Simulation summary

Calculations on monoclinic Pb4FeSb6S14 (space group P2_1/c) with r2SCAN0 (remark: in its own antiferromagnetic order) yield a net magnetic moment of 0.00 μB/atom. With MS2, we obtain for delta3-molybdenum mononitride a net magnetic moment of 0.00 μB/atom. Calculations on orthorhombic CeRhAs (space group Pnma) with AM05 yield a net magnetic moment of 0.00 μB/atom. With r2SCANh, we obtain for monoclinic NaCrSi2O6 (space group C2/c) a net magnetic moment of 0.30 μB/atom. With BLYP, we obtain for orthorhombic chromium(III) oxide chloride (space group Pmmn) (remark: it relaxed far from the starting structure; in its own antiferromagnetic order) a net magnetic moment of 0.00 μB/atom. Calculations on hexagonal Y5Pb3 (space group P6_3/mcm) with HSE06+D3 yield a net magnetic moment of 0.00 μB/atom. With optB88-vdW, we obtain for L21 Co2TiSn a net magnetic moment of 0.50 μB/atom. Experiment gives Co2TiSn (Fm-3m) a saturation moment per atom of 0.5 μB (L2_1 Heusler). Calculations on full-Heusler Co2VGa with LDA yield a net magnetic moment of 0.48 μB/atom. When it is measured, the saturation moment per atom is 0.48 μB.